| Compound | Space group | Theory | Maximum aqueous decomposition free energy per nickel atom between 0.6 and 1.5 V at pH 14 [eV] |
|---|---|---|---|
| BaNi3FeO8 | C2/m, #12 | derived from a Pourbaix diagram (r2SCAN+U, with tabulated energies of ions and oxides) | 1.33 |